DFT results

Task: estimate the SCAN result for CoMo in Pm-3m (remark: not the ground state).
Answer: V/N 13 Å³/atom

Task: estimate the MACE-MPA-0 (machine-learned potential) result for Sn₃Si₃N₈ in R3̄m.
Answer: V/N 11 Å³/atom

Task: estimate the SevenNet-l3i5 (machine-learned potential) result for HfCuGeSi in P4/nmm.
Answer: elastic stiffness c44 62.27 GPa, isotropic Poisson ratio (VRH) 0.323, polycrystalline longitudinal sound velocity 4.647 km s⁻¹, isotropic aggregate V_S 2.376 km s⁻¹ and Debye temperature (elastic) 315.4 K

Task: estimate the HSE06 hybrid DFT result for Y₃Rh₂Ag in P4/mmm (remark: doubtful: it includes the strain energy of another functional's geometry).
Answer: heat of formation -0.8 eV per atom

Q: What does DFT (PBEsol) give for CaPtSiGe₂ in I4mm?
A: The V/N is 19 Å³/atom.

Task: estimate the MS-B86bl result for InGa₂AlO₆ in R3̄ (remark: doubtful: the cell isn't fully relaxed).
Answer: CBM effective mass 0.26 m_0

Task: estimate the DD-r²SCANH+SOC result for Sc₂Te₃ (scandium sesquitelluride) in R3̄.
Answer: calculated smallest direct gap 0.781 eV

Task: estimate the HSE06 hybrid DFT result for AgLaTiO₄ in P4/nmm.
Answer: calculated smallest direct gap 2.724 eV

Q: What does MACE-MPA-0+D3(BJ) (machine-learned potential) give for Bi₄TeSO₁₂ in C222?
A: The heat of formation is -1.5 eV per atom.

Task: estimate the r2SCAN meta-GGA result for AlScN₂ in C2/m (biaxial ε_∥ = -3%, (100) plane).
Answer: V/N 9 Å³/atom

Task: estimate the DFT (PBEsol) result for SrScF5 in P-1.
Answer: heat of formation -3.8 eV per atom

Q: What does DFT (PBEsol) give for TaAu in P4/mmm (remark: without LO-TO splitting)?
A: The highest optical phonon frequency at Γ is 152 cm⁻¹.

Q: What does r2SCAN meta-GGA give for Ca₂Zr₃O₈ in C2/m?
A: The static relative permittivity is 16.

Task: estimate the DFT (PBEsol) result for Y₂ScInN₄ in P4/mmm (biaxial ε_∥ = -0.5%, (001) plane) (remark: without LO-TO splitting).
Answer: highest optical phonon frequency at Γ 487 cm⁻¹

Task: estimate the WC result for NiCo in Pm3̄m.
Answer: DOS near E_F (about ±0.2 eV) 1.835 states/eV per atom, mean carrier speed at the Fermi energy 2.171 10⁵ m/s, near-E_F spin polarization -79.36 % and highest spin moment of any atom 1.745 μ_B
In experiments on NiCo (alloy, Fm-3m), the ordered moment is 1.8 μB (for Co, neutron diffuse scattering).

Q: What does r²SCAN+rVV10 give for Cd₂TiO₄ in C2/m?
A: The V/N is 12 Å³/atom.